crystal, space group, case, lab value, functional, result
CaMg2N2 (calcium magnesium nitride), "P-3m1, #164", -, "band gap 3.2 eV (trigonal P-3m1, powder, 300 K, diffuse reflectance)", HSE06, calculated Eg (direct) 3.25 eV
NaCaOF, "P4/mmm, #123", -, -, r²SCAN, atomic volume 13 Å3/atom
Ta5Ag intermetallic, "Cmmm, #65", -, -, r²SCAN, shear modulus 77 GPa; modulus of elasticity in tension 205 GPa
MgGaS2Cl, "P-3m1, #164", -, -, r²SCAN, magnetization M 0.0 μB/atom
GdLuAcO3N, "Pnma, #62", -, -, r²SCAN, E_f -3.1 eV/atom
NbPt3 intermetallic, "Pmmn, #59", -, -, r2SCAN+rVV10, E_f -0.7 eV/atom
MgPd2Ga intermetallic, "I4/mmm, #139", -, -, r²SCAN, calculated bandgap energy 0.0 eV
bismuth manganese oxide Bi2MnO4, "P42/mbc, #135", -, -, r2SCAN+rVV10, maximum magnetic moment on an individual atom 4.04 μB; μ_0M_s 0.00 T; min(E_non-FM) − EFM -38 meV per magnetic atom
nickel gallium phosphide Ni4GaP, "Pmc21, #26", -, -, r²SCAN, E_f -0.4 eV/atom
CuHg, P4/nmm, -, -, r²SCAN, theoretical density 13.24 g/cm^3; energy above the convex hull of competing phases 160 meV per atom; E_coh 2.02 eV/atom; Fermi-level density of states 0.27 per eV per atom
CuZnPS4, "I-4, #82", (1 0 1)-oriented surface, -, r²SCAN, E_surf 0.3 J m-2
ordered Sn0.5Ge0.25Si0.25, "I-42d, #122", -, -, r²SCAN, E_f 0.1 eV/atom